DFT results

1. monoclinic ZrSnS4 [#10]: PBE+D3(BJ) lattice constant a 5.745 Å, lattice constant b 3.640 Å, lattice constant c 6.402 Å, density 4.197 g/cm³, mean distance to the nearest neighbour 2.556 Å, β of the conventional cell 91.97 °
2. orthorhombic cobalt monoarsenide [#62]: PBE volume 13.4 Å³/atom; vs lab value: volume = 13.52 Å³/atom (diffraction)
3. NiAs-type titanium monoarsenide, -0.8% biaxial strain in the (0001) plane: MS2 volume 17.2 Å³/atom
4. orthorhombic Au2PbP2 [#63], +1.5% biaxial strain in the (010) plane, other dimensions held: PBE mean distance to the nearest neighbour 2.444 Å, shortest distance from P to its first shell of neighbours 2.260 Å, longest distance from P to its first shell of neighbours 2.381 Å
5. InGaNSb [R3m]: PET-OMat-S (machine-learned potential) volume 22.4 Å³/atom
6. InGa2As2Sb [P3m1], +2% biaxial strain in the (10-10) plane: MACE-MPA-0 (machine-learned potential) volume 28.6 Å³/atom
7. trigonal RuNi [#156]: MACE-MPA-0 (machine-learned potential) formation energy 0.13 eV/atom
8. tetragonal MgZn2O3 [#119], +1% biaxial strain in the (100) plane, other dimensions held: PET-MAD-S 1.6 (machine-learned potential) energy relative to the unstrained cell 2.282 meV/atom, mean in-plane stress, positive in tension 3.039 GPa
9. PtPd2NiSi4 [P4mm], -3.6% biaxial strain in the (001) plane: PBEsol volume 12.9 Å³/atom
10. trigonal ordered Hf1.5Zr1.5Al3C5 [#156]: PBEsol density of states within about 0.4 eV of the Fermi level 0.091 states/eV per atom
11. ErCr4Tl8 [I4/mmm]: PBE formation energy 0.41 eV/atom
12. GeSnO3 [Pm-3m], on the lattice of GeTiO3: vdW-DF-cx calculated smallest direct gap 2.421 eV
13. orthorhombic VTa2NbO8 [#65]: PBEsol density of states within about 0.4 eV of the Fermi level 0.485 states/eV per atom, spin polarisation near the Fermi level 23.40 %, largest spin moment on one atom 2.029 μB
14. Ti2Pt3S2Se8 [P-3m1]: PBE+D3(BJ) volume 20.2 Å³/atom
15. orthorhombic Mn2CoNi [#47], +1.2% biaxial strain in the (010) plane: MEAM (force field) energy relative to the unstrained cell 2.053 meV/atom, mean in-plane stress, positive in tension 2.340 GPa
16. CuPt-ordered In0.5Al0.5P: PBEsol calculated band gap 1.27 eV; vs lab value: In0.5Al0.5P (alloy, F-43m): smallest direct gap = 2.69 eV (film, 5 K)